{"compound": "Bi2Sb2SeTe5", "space_group": "Cm", "method": "DFT (r2SCAN)", "remark": "doubtful: it includes the strain energy of another functional's geometry", "formation energy [eV per atom]": -0.21}
{"compound": "CaRhO6Br", "space_group": "P312", "system": "on the lattice of SrRhO6Br", "method": "MS2", "electron effective mass [m_e]": 1.60}
{"compound": "BaPbHgO2Br2", "space_group": "Cm", "method": "DFT-LDA", "remark": "doubtful: it includes the strain energy of another functional's geometry", "formation energy [eV per atom]": -1.71}
{"compound": "BaAl2O4", "space_group": "P6_322", "system": "+1.2% biaxial strain in the (0001) plane", "method": "hybrid DFT (HSE06)", "theoretical Eg (direct) [eV]": 5.654, "strain energy per atom [meV per atom]": 2.213, "average in-plane stress (tensile positive) [GPa]": 2.230, "expt.": "BaAl2O4 (P63): optical gap = 6.5 eV (roughly, at 10 K, by ultraviolet excitation spectroscopy, on a powder)"}
{"compound": "RuFeP2", "space_group": "P2_1/m", "system": "-0.5% biaxial strain in the (001) plane", "method": "DFT (PBEsol)", "lattice parameter a [Å]": 5.286, "b lattice parameter [Å]": 3.034, "c [Å]": 5.978, "mass per unit volume [g/cm3]": 7.584, "⟨dNN⟩ [Å]": 2.258, "shortest bond length from Ru to its first coordination sphere [Å]": 2.344}
{"compound": "Pt2CoAl2", "space_group": "I4/mmm", "system": "on the lattice of Ru2CoAl2", "method": "DFT (r2SCAN)", "magnetization M [μ_B/atom]": 0.39}
{"compound": "MnCu2Zn", "space_group": "P4/mmm", "method": "DFT (PBEsol)", "D(E) averaged from about 0.4 eV below to about 0.4 eV above EF [states/eV per atom]": 0.617, "maximum local spin moment [μ_B]": 3.183}
{"compound": "PbZrF6", "space_group": "Cmme", "method": "HSE06+BSE", "reflectance R at λ = 589 nm [%]": 8.943, "index of refraction at 589 nm": 1.853}
{"compound": "AlN", "system": "+3.38% shear strain between [11-20] and [1-100]", "method": "WC", "electron effective mass [m_e]": 0.30}
{"compound": "C6H4BCl3N2S", "space_group": "C2/m", "method": "rVV10", "G_Hill [GPa]": 4.72, "isotropic Young's modulus in the Voigt–Reuss–Hill (VRH) scheme [GPa]": 12.74, "Poisson's ratio (Hill)": 0.349}
{"compound": "Ti3C2N", "space_group": "Immm", "system": "at 3 GPa", "method": "vdW-DF3-opt2", "D(E) averaged from about 0.2 eV below to about 0.2 eV above EF [states/eV per atom]": 0.264}
{"compound": "Cs3Cl2Br", "space_group": "P-3m1", "method": "PET-OMAD-S+D3(BJ) (machine-learned potential)", "atomic volume [Å³ per atom]": 40.3}